Simulation summary

We ran DD-r²SCANH on VAg$_2$PO$_6$ in No. 12 (under biaxial strain of +2% in the (010) plane, other dimensions fixed) and found that its calculated band gap is 4.06 eV.
When TiNb2WN4 in Pmm2 is calculated with r²SCAN+SOC, the density of states within about 0.2 eV of the Fermi level is 0.173 states/eV per atom.
We ran DFT (LDA) on Al$_4$Ga$_3$Ba in No. 123 and found that its volume is 20.3 Å³ per atom.
When ZnNa$_2$SiSe$_2$S$_2$ in No. 5 is calculated with DFT-PBEsol, the calculated band gap is 2.62 eV.
We ran HISS on Ag$_2$P$_2$O$_7$ in No. 12 (remark: without LO-TO splitting) and found that its highest zone-center phonon frequency is 1195 cm⁻¹.
We ran HISS on wurtzite BeO in P63mc (-1% uniaxial strain along [1-100]) and found that its calculated smallest direct gap is 10.92 eV. In experiments on unstrained BeO (P63mc), the band gap is 10.6 eV.
When InGaBAlP$_4$ in No. 6 is calculated with HSE12s, the calculated band gap is 1.22 eV.
When Sr2MgZn in P4/mmm (+2.25% shear strain between [100] and [001]) is calculated with DFT-r2SCAN, the mean distance to the nearest neighbour is 3.410 Å, the shortest distance from Sr to its first shell of neighbours is 3.340 Å and the longest distance from Sr to its first shell of neighbours is 3.937 Å.
When Zn$_2$In in No. 166 is calculated with DFT-r2SCAN, the resistivity times mean free path, ρλ (in the basal plane) is 8.854 10⁻¹⁶ Ω m² and the resistivity times mean free path, ρλ (along c) is 11.04 10⁻¹⁶ Ω m².
When Y$_4$N$_2$O$_3$ in No. 12 is calculated with DFT-PBEsol, the volume is 15.4 Å³ per atom.
When Ba2Au3Si in Pmm2 is calculated with DFT-r2SCAN, the formation energy is -0.72 eV per atom.
We ran MACE-MPA-0 (machine-learned potential) on AlIr$_2$ZrY in No. 22 and found that its volume is 19.9 Å³ per atom.
When Ga$_3$In$_2$As$_3$Sb$_2$ in No. 160 is calculated with PBEsol+D3(BJ), the formation energy is -0.09 eV per atom.
When Al$_3$Zn$_2$Sc in No. 191 is calculated with PET-OMat-S (machine-learned potential), the shear modulus (Hill average) is 29.78 GPa, the Young's modulus (Hill average) is 78.91 GPa, the elastic constant C11 is 116.8 GPa, the elastic constant C12 is 58.87 GPa, the elastic constant C13 is 43.71 GPa and the elastic constant C33 is 150.3 GPa.
When chalcopyrite CdGeP$_2$ in No. 122 (ε$_{biax}$ = +0.5% in the (001) plane) is calculated with PBE0, the volume is 22.5 Å³ per atom. Experimentally, unstrained CdGeP2 (I-42d) has a volume of 22.15 Å³/atom (diffraction).
We ran WC on Cd$_2$Hg$_2$Ba$_3$As$_4$ in No. 164 and found that its formation energy is -0.76 eV per atom.